Calculated properties

ordered Ba0.75Sr0.25Si2 (#65), +0.8% (001) biaxial strain; GGA-PBEsol; longest Sr–X distance (X = first-shell neighbor): 3.450 Å; lattice strain Δd/d0 of the (001) planes: -0.593 %
YScGaN3 (Imm2); GGA-PBEsol; effective mass of electrons: 0.34 m_0
GeSc2Se2Te2, 2D form; LDA (remark: doubtful); work function φ: 5.69 eV
ordered Mg0.25Zn0.75O (#38); r2SCAN+D4; calculated min. direct gap: 1.752 eV; vs lab value: Mg0.25Zn0.75O (alloy, P63mc): band gap 3.83 eV (film, optical absorption)
Ba2ZrTiO6 (#99), -1% (110) biaxial strain; rigid-ion Morse (force field) (remark: doubtful; without LO-TO splitting); highest Γ-point phonon frequency: 915 1/cm
Sc2Ge2Te5 (#164); rVV10 (remark: without LO-TO splitting); highest Γ-point phonon frequency: 227 1/cm
Sc2MnFeSi2 (#115); GGA-PBEsol; crystal density: 4.676 g/cc; average distance from each atom to its closest neighbor: 2.489 Å; unit-cell edge length a: 3.713 Å; c: 6.616 Å; avg. NN distance at the Sc site (8 neighbors): 2.817 Å
orthorhombic ZnGeN2, (001) biaxial strain, ε∥ = +3%, ε⊥ = 0; GGA-PBEsol (remark: doubtful); average in-plane normal stress (+ tensile, − compressive): 11.58 GPa